Compound, Space group, System, observed, Theory, Remark, Result
Fe-Co-Pt-Ni compound FeCo₂Pt₄Ni, "P2/m, #10", -0.5% biaxial strain parallel to (100), -, PET-OMat-S (machine-learned potential), -, volume 13.2 Å³ per atom
C₅H₅NO₃S, "P2₁/c, #14", -, -, PBEsol+D3, -, mean electron mass 2.41 electron masses
thallium rhodium sulfide (TlRhS₂), "R3m, #160", -, -, BEEF-vdW, -, bulk modulus 62 GPa
Al8As7Sb, I-42m, -, -, GW (G₀W₀@r²SCAN), -, calculated band gap 2.04 eV
Ir-In compound IrIn₂, "Fddd, #70", -3% biaxial strain parallel to (001), -, r2SCAN meta-GGA, -, "density of states within about 0.4 eV of the Fermi level 0.470 states/eV per atom; energy relative to the unstrained cell 26.42 meV/atom; mean in-plane stress, positive in tension -7.426 GPa"
lead tin titanium oxide (Pb₂SnTiO₆), "Fm3̄m, #225", -, -, r2SCAN meta-GGA, -, volume 12.9 Å³ per atom
CaGePt₂Si, "P4/nmm, #129", -, -, r²SCAN+rVV10, -, density of states within about 0.2 eV of the Fermi level 0.413 states/eV per atom
cesium vanadium telluride (Cs₃VTe₄), "I4̄3m, #217", -, -, DFT (PBEsol), doubtful, mean electronic relative permittivity 5.541; long-wavelength refractive index (mean over directions) 2.354
TaTiSe4, P-3m1, -, -, r²SCAN+D3(BJ), -, density 6.892 g/cm³; mean distance to the nearest neighbour 2.569 Å; lattice constant a 3.511 Å; lattice constant c 12.29 Å; mean distance from the Ti site to its 6 nearest neighbours 2.541 Å
HfS₂Se₂Zr, "Cm, #8", -, -, rVV10, -, density 5.581 g/cm³; mean distance to the nearest neighbour 2.616 Å; lattice constant a 13.68 Å; lattice constant b 3.745 Å; lattice constant c 6.487 Å; β of the conventional cell 118.3 °
TiCo7, Fm-3m, -, -, RPA@PBEsol, doubtful: it includes the strain energy of another functional's geometry, energy of formation -0.09 eV per atom
Rh2MnIn, P4/mmm, -, -, DFT-LDA, doubtful: it includes the strain energy of another functional's geometry, energy of formation -0.16 eV per atom
C18H10Cl2O2Se2, P-1, at 4 GPa, -, DD-RSH-CAM, -, calculated smallest direct gap 2.223 eV
BaSiO3, P212121, +2.4% biaxial strain in the (001) plane, -, HSE06 hybrid DFT, -, calculated smallest direct gap 6.334 eV; median energy of the optical transitions 13.02 eV
Ce-Pt-Zn compound CePt₂Zn₃, "P6/mmm, #191", -, -, MACE-MPA-0 (machine-learned potential), -, volume 17.8 Å³ per atom
C₃H₇PO₂, "P1̄, #2", -, -, HSE06+D3, -, volume 10.7 Å³ per atom
cobalt palladium silicide (Co₂PdSi₂), "P4/mbm, #127", -, -, TASK, -, calculated band gap 0.00 eV
CuCo2Sn2, Pmma, +1.6% biaxial strain in the (100) plane, -, PBEsol+DMFT, -, largest lasting moment of a d shell in the paramagnet 0.279 μB; largest instantaneous moment of a d shell 1.386 μB; mass enhancement of the quasiparticles 1.503
Co-Pd-Ni compound Co₂Pd₃Ni₃, "Pmmm, #47", -, -, r2SCAN meta-GGA, -, lowest optical phonon at the zone centre (negative if imaginary) 98.07 cm⁻¹
Co₄P₄SSe₃, "R3, #146", +2% biaxial strain parallel to (112̄0), -, r2SCAN meta-GGA, -, "energy relative to the unstrained cell 11.37 meV/atom; mean in-plane stress, positive in tension 6.309 GPa"
Ti-Co-Ni-Al compound Ti₂Co₃NiAl₁₀, "Amm2, #38", -0.8% strain applied along the [010] axis, -, MACE-MPA-0 (machine-learned potential), -, volume 13.7 Å³ per atom
niobium rhodium boride (NbRh₃B), "Pm3̄m, #221", -, -, PET-MAD-S 1.6 (machine-learned potential), -, volume 13.6 Å³ per atom
CaO₄SiSr, "Cmcm, #63", -, -, r2SCAN meta-GGA, doubtful, hole mass (harmonic mean over directions) 1.100 m_e
strontium iron oxide (Sr₂Fe₃O₅), "Cmmm, #65", -, -, DFT-LDA, -, density of states within about 0.2 eV of the Fermi level 0.610 states/eV per atom; spin polarisation near the Fermi level -72.91 %; largest spin moment on one atom 3.022 μB
Sn2SbTe2Se, Pm, -, -, rVV10, -, bulk modulus 23 GPa
Ca₂Ge₄S₃Se₃, "P2/m, #10", -, -, HISS, -, mean electron mass 0.25 electron masses
Cl₂FLa, "P6₃/mmc, #194", -, -, HSE06+D3, -, calculated band gap 6.02 eV
Mg-Mn-Au-Zn compound MgMnAu₄Zn₂, "P4/mmm, #123", -, -, r2SCAN meta-GGA, -, net moment 0.54 μB per atom
zirconium ruthenium silicide (ZrRuSi), "Pnma, #62", +1.2% strain applied along the [001] axis, -, BEEF-vdW, -, density of states within about 0.4 eV of the Fermi level 0.544 states/eV per atom
Rh-Ag compound Rh₇Ag, "Fm3̄m, #225", +2.4% biaxial strain parallel to (001), -, vdW-DF3-opt2, -, "density of states within about 0.2 eV of the Fermi level 1.654 states/eV per atom; energy relative to the unstrained cell 16.02 meV/atom; mean in-plane stress, positive in tension 7.151 GPa"
Cd2HgZnSe4, Pm, -, -, MACE-MPA-0 (machine-learned potential), -, bulk modulus 43 GPa
manganese telluride (MnTe₂), "P3̄m1, #164", -, "MnTe2 (Pa-3): ordered moment 4.28 μB (for Mn, at 4 K)", r²SCAN+rVV10, -, density of states within about 0.2 eV of the Fermi level 0.401 states/eV per atom; mean Fermi velocity 6.191 10⁵ m/s; spin polarisation near the Fermi level 65.83 %; largest spin moment on one atom 3.679 μB; energy relative to the R-3m structure -6.04 meV/atom